1. Ag2CO3 [P21/m], +2.4% shear strain between [100] and [010]: HSE06@PBE calculated band gap 1.80 eV [measured: unstrained Ag2CO3 (monoclinic, P21/m): band gap 2.5 eV]
2. hexagonal Na3Sb [P63/mmc]: r2SCAN volume 29.0 Å^3/atom [measured: volume 29.48 Å³/atom (diffraction)]
3. omega-titanium, +0.8% (11-20) biaxial strain: LDA (remark: without LO-TO splitting) highest phonon wavenumber at q = 0 (without LO–TO splitting) 221 cm^-1
4. ScLu2LaO6 [P3m1]: MACE-MPA-0 (machine-learned potential) volume 13.3 Å^3/atom
5. tungsten triselenide [P4/ncc]: r2SCAN+D3(BJ) electron effective mass 0.37 m₀
6. TaFeSr2O6 [P4/mmm], +1.5% [100] uniaxial strain: PBEsol density of states within about 0.2 eV of the Fermi energy 0.280 states/eV per atom, spin polarization near E_F -44.03 %, largest on-site spin moment 3.116 μ_B, total energy per atom referenced to zero strain 2.563 meV atom⁻¹, σ_uniaxial (tensile > 0) 4.402 GPa
7. MoWP2I2 [Pmc21], P = 1 GPa: optB88-vdW density of states within about 0.4 eV of the Fermi energy 0.595 states/eV per atom
8. silicon carbide [P3m1]: PBEsol volume 10.4 Å^3/atom [measured: SiC (R3m): volume 10.35 Å³/atom (diffraction)]
9. Mo2SSe3, 2D slab, strained +0.75% along both in-plane axes: PBE0@PBE calculated E_g (direct) 2.592 eV
10. Cd4S3Te [R-3m]: PBEsol lowest optical-branch frequency at the BZ center (negative for an imaginary mode) 49.05 cm^-1
11. NbTaCN [P4/mmm], +3% [001] uniaxial strain: SCAN volume 11.2 Å^3/atom
12. TiBaO2S [P4/mmm]: PBEsol calculated E_g (direct) 0.788 eV